crystal	space group	system	functional	remark	result	lab value
MgN2O4Zr3	P1	-	HSE	-	calculated direct band gap 4.18 eV; calculated electronic band gap E_g with SOC included 4.08 eV	-
HRe3Se4	Cmcm	-	r2SCAN+rVV10	-	formation energy from the elements -0.39 eV/atom	-
LaMn2V	P3	-	r²SCAN	-	total magnetic moment per atom 0.06 μB/atom	-
Ir2O6Si	Pnma	-	r²SCAN	-	total magnetic moment per atom 0.00 μB/atom	-
Ca4HfSi4O14·5H2O	P1	-	r2SCAN+rVV10	-	volume per atom 10.2 Å³/atom	-
Pt3Ru2V5	Cmmm	-	r²SCAN	-	calculated VBM–CBM gap 0.00 eV	-
MgO6SnY2	P21/c	-	r²SCAN	-	volume per atom 11.9 Å³/atom	-
Be4Si2BPN8	P1	-	r²SCAN	-	total magnetic moment per atom 0.00 μB/atom	-
CsK2P	Fm-3m	-	LAK	-	formation energy from the elements -0.32 eV/atom	-
B2Co13Th3	P6/mmm	-	r²SCAN	the magnetic order is undecided	largest atomic magnetic moment 1.81 Bohr magnetons; saturation magnetic polarisation J_s 0.69 T; absolute value of the spin polarization at E_F 68 %; FM stabilisation energy against the most favourable competing order 3.8 meV per magnetic atom	-
Ni2O5Si	C2/m	-	r2SCAN+U	-	volumetric mass density 4.00 g/cc; formation energy ΔE_cp relative to the most competing phases 26 meV/atom	-
CrO4Y	I41/amd	-	r2SCAN+U	-	bulk modulus B_0 138 GPa	bulk modulus 136 GPa (zircon, powder, 300 K, high-pressure XRD)
CaTiSe2	R-3m	-	r²SCAN	-	calculated VBM–CBM gap 0.22 eV	-
As2LaMn2Te2Y	Pmm2	-	r2SCAN+rVV10	-	volume per atom 26.2 Å³/atom	-
Se5Sn2Sr	C2/c	NM calculation	r²SCAN	-	volumetric mass density 5.24 g/cc; cohesion energy 3.49 eV/atom	-
Hf2O5Sr	Immm	-	r²SCAN	-	volume per atom 13.1 Å³/atom	-
Al2LuO6Sc	Pmc21	(211) surface plane	r²SCAN	-	surface formation energy 1.71 J/m²	-
Hf3N4	C2/m	-	r²SCAN	-	volume per atom 11.9 Å³/atom	Hf3N4 (I-43d): volume 10.75 Å³/atom (diffraction)
Ca10H34Ni29	P4/mmm	-	r²SCAN	-	volumetric mass density 5.31 g/cc; formation energy ΔE_cp relative to the most competing phases 27 meV/atom; cohesion energy 3.56 eV/atom; DOS at E_F 0.42 per eV per atom	-
HLi2Pd2	Cmce	(100) surface plane	GGA-PBEsol	-	work function φ 3.12 eV	-
Al2C4MgN8	R-3m	-	r2SCAN+rVV10	-	volume per atom 11.4 Å³/atom	-
CuAlSi2N4	I-4	(102) surface	r²SCAN	may be polar	surface formation energy 2.47 J/m²	-
O2Sr	C2	-	a fit to the RPA's screening (on r2SCAN's bands)	-	reciprocal screening length 1.34 Å⁻¹	-
AuSeTa	Cc	-	r2SCAN+rVV10	the magnetic order is undecided	largest atomic magnetic moment 0.42 Bohr magnetons; saturation magnetic polarisation J_s 0.04 T; absolute value of the spin polarization at E_F 12 %; FM stabilisation energy against the most favourable competing order 1 meV per magnetic atom	-